First-principles data

orthorhombic ZrTi4N6 [Cmcm, no. 63] by r²SCAN => bulk elastic modulus 264 GPa
triclinic Li2NiW2O8 [P-1, no. 2] by r²SCAN+U => mean atomic volume 10.3 Å3/atom [expt.: volume 10.34 Å³/atom (diffraction)]
trigonal Hf2O [P-31m, no. 162], (11-20) slab by r²SCAN+rVV10 => surface energy γ 2.27 J/m^2
orthorhombic Sr2PdZn [Amm2, no. 38] by r²SCAN+rVV10 => net spin moment 0.00 μ_B/atom
orthorhombic HgZn2S3 [Fdd2, no. 43] by r²SCAN => mean atomic volume 21.5 Å3/atom
monoclinic Ni5B2 [C2/c, no. 15], (20-1) slab, treated as non-magnetic by RPBE => WF 4.98 eV
Sr2Ta2O7 [Cmc21] by r²SCAN => mean atomic volume 14.0 Å3/atom [expt.: volume 13.84 Å³/atom (diffraction)]
triclinic Ba7PbLa16Cu4Pt4O40 [P1, no. 1] by r²SCAN+U (remark: the magnetic order is undecided) => net spin moment 0.06 μ_B/atom
triclinic ordered InTe0.5S2.5 [P1, no. 1], interstitial Cu by r²SCAN+rVV10, against HSE06's band edges => donor CTL below the CB minimum 1.07 eV, energy of the defect's acceptor level (E_VBM = 0) 1.53 eV, depth ΔE of the deepest defect level from the closer of E_c and E_v 1.07 eV
ScHfRh2 [Fm-3m] by r²SCAN => net spin moment 0.00 μ_B/atom
tetragonal CuCd4Se5 [I-4m2, no. 119] by r²SCAN+rVV10 => bulk elastic modulus 57 GPa
monoclinic Zr2TiN2 [C2/m, no. 12], (101) slab by r²SCAN+rVV10 => surface energy γ 2.17 J/m^2